Computed values

According to LDA, YScAl2O6 [R3] has an E_form of -3.74 eV per atom.

According to PBEsol, the (100) surface of Zr4CP4 [I4/mmm] (6.9 Å film) has an E_surf of 0.94 J m⁻².

At the r2SCAN+D3(BJ) level, a free-standing 2D crystal of Ga2AsI [Cm, No. 8] (1-layer slab) (remark: doubtful) shows an ionization potential (IP) of 4.58 eV.

According to PET-OMat-S (machine-learned potential), In3AsP2 [P4mm, No. 99] has a G_VRH of 27.29 GPa, an E_VRH of 69.25 GPa and a maximum zone-centre phonon frequency ω_max of the modelled cell of 307.6 1/cm.

According to PBEsol+D3(BJ), Se substituting for As (site 2 of 2) in In2Ga5P5As2 [R3m] (25% Se) has a calculated ε(lowest unoccupied) − ε(highest occupied) of 0.000 eV.

At the PBEsol level, the (11-20) surface of anti-CdI2-type Ti2O [P-3m1] (5.9 Å film) shows an E_surf of 2.39 J m⁻².

At the PBEsol level, thorium monoantimonide(001) [Fm-3m, No. 225] (15.7 Å thick film) shows an E_surf of 0.72 J m⁻².

According to r2SCAN+D4, a neutral vacancy on the O sublattice (V_O) (site 4 of 4) in Mg4Zn3O7 [C2/m, No. 12] (simulation box of 56 atoms) has a calculated max. energy gap near E_F of 2.490 eV and a calculated ε(lowest unoccupied) − ε(highest occupied) of 2.490 eV.

According to PW91, Nb3TiO8(010) [Cmmm, No. 65] (10.4 Å thick film) (remark: doubtful: it includes the strain energy of another functional's geometry) has an E_surf of 0.68 J m⁻².

At the PET-OMat-S (machine-learned potential) level, substitutional B on the Si site (B_Si) (site 2 of 2) in ordered Ge0.25Si0.75O2 [P-4, No. 81] (substitution level 1/6) shows an energy of substitution of 3.97 eV.

At the r2SCAN level, a neutral vacancy on the Zr sublattice (V_Zr) (site 2 of 2) in ordered Hf0.25Zr0.5Ti0.25Si2 [Cm, No. 8] (simulation box of 36 atoms) shows an average outward relaxation of the first-neighbor shell around the defect of -0.136 Å and a maximum atomic displacement in the host lattice of 0.215 Å.

According to HSE06, a free-standing 2D crystal of ordered Sn0.5Ge0.5Te1.5Se0.5 (remark: doubtful: this k-mesh is coarse for a metal) has a work function Φ of 5.21 eV.

At the HSE06@PBE level, the (001) surface of beta-PtI2 [P21/c] (6.8 Å film) shows an ionization potential (IP) of 6.11 eV.

At the PBE level, ordered In0.5Al0.5P0.75As0.25 [Pmm2, No. 25] shows a K_0 of 67 GPa.

According to PBEsol, BaCo2As2 [I4/mmm, No. 139] has a lattice parameter a of 3.828 Å, a c-axis length of 12.82 Å, a D_calc of 7.159 g/cc, a mean distance to the closest neighbouring atom of 2.507 Å and a shortest interatomic contact of 2.304 Å. Experimentally, BaCo2As2 (I4/mmm) has a = 3.952, c = 12.646 Å (single crystal, 295 K, single-crystal X-ray diffraction).

At the PBEsol+D3(BJ) level, a free-standing 2D crystal of 2H-tin(IV) sulfide [P-3m1, No. 164] (1-layer slab) (remark: doubtful: it includes the strain energy of another functional's geometry) shows an E_form of -0.47 eV per atom.

At the PBEsol level, a neutral N vacancy (site 4 of 8) in SiGe5N8 [Pm] (28-atom cell) (remark: doubtful: the moment doesn't fit the electron count, so bands are partly filled on this k-mesh) shows a net μ_spin per cell of 0.555 μB and a largest local magnetic moment (spin contribution) of 0.032 μB.

According to RPBE, corundum-type vanadium trioxide(0001) [R-3c, No. 167] (9.6 Å thick film) has a net spin moment of 0.62 μB/atom.

At the r2SCAN level, α-Al2O3 [R-3c] (remark: doubtful: it includes the strain energy of another functional's geometry) shows an E_form of -3.37 eV per atom. Experiment gives it a formation enthalpy of -399.09 kcal/mol (corundum (α), 298 K).

At the PBEsol level, a film, in (010) orientation, of MgAl5 (~7 Å slab cut parallel to {110} of the cubic parent structure, with In occupying the outermost Al sites) shows a calculated E_g of 0.00 eV.

According to PBE, tetragonal strontium hafnate has an atomic volume of 14.0 Å³ per atom.

At the LDA level, the (100) surface of Mn2Sb [P4/nmm] (3.9 Å film) (remark: not the ground state) shows a N(E) within ~0.2 eV of E_F of 0.967 states/eV per atom, a spin polarisation near the Fermi level of -44.38 % and a largest local magnetic moment (spin contribution) of 3.322 μB.

At the MACE-MPA-0 (machine-learned potential) level, O substituting for N in CaN2 [I4/mmm] (1 in 16) shows an energy of substitution of -1.86 eV.

According to LDA, a neutral Ga-on-Te antisite defect (Ga_Te) (site 1 of 2) in ordered GaTe0.5Se0.5 [P3m1, No. 156] (simulation box of 32 atoms) (remark: doubtful: the moment doesn't fit the electron count, so bands are partly filled on this k-mesh) has a net μ_spin per cell of 0.622 μB and a largest local magnetic moment (spin contribution) of 0.109 μB.

According to RPBE, fcc copper(111) (6.2 Å thick film) has a work function Φ of 4.47 eV. In the lab, the (111) surface of Cu (Fm-3m) shows a work function of 4.86 eV (single crystal, (111) face, photoelectric).

According to PBE, N substituting for C in Si2CGe [P3m1] (11.1% N) has a N(E) within ~0.4 eV of E_F of 0.214 states/eV per atom.

According to SevenNet-0+D3(BJ) (machine-learned potential), a neutral B-on-Al antisite (site 1 of 2) in GaAl2BN4 [Aem2] (32-atom cell, from the pure elements) has a defect formation energy of 2.33 eV.

At the revPBE+D3(BJ) level, the (100) surface of rutile GeO2 [P42/mnm] (6.6 Å film) shows an ionization potential (IP) of 8.34 eV.

At the PET-OMat-S (machine-learned potential) level, ordered Sc0.6In0.2Al0.2N [Imm2, No. 44] shows an atomic volume of 11.3 Å³ per atom.

At the CHGNet 0.3.0+D3(BJ) (machine-learned potential) level, ordered Hf0.5Zr0.5WO5 [P1, No. 1] shows a G_VRH of 49.90 GPa, an E_VRH of 127.0 GPa, a maximum zone-centre phonon frequency ω_max of the modelled cell of 960.6 1/cm, an excess enthalpy over a mechanical mixture of Cc ZrWO5 and Cc HfWO5 of -0.395 meV/atom, a Voigt-Reuss-Hill Poisson ratio ν_VRH of 0.272 and a longitudinal acoustic velocity (polycrystalline average) of 4.607 km s⁻¹.

At the PBE level, beta-molybdenum disilicide(0001) [P6222, No. 180] (6.6 Å thick film) shows a work function Φ of 4.19 eV. Measurements on MoSi2 (I4/mmm) find a work function of 4.73 eV.

At the PET-OMat-S (machine-learned potential) level, the (001) surface of WGeSi [Cmcm] (4.6 Å film) shows an E_surf of 1.64 J m⁻².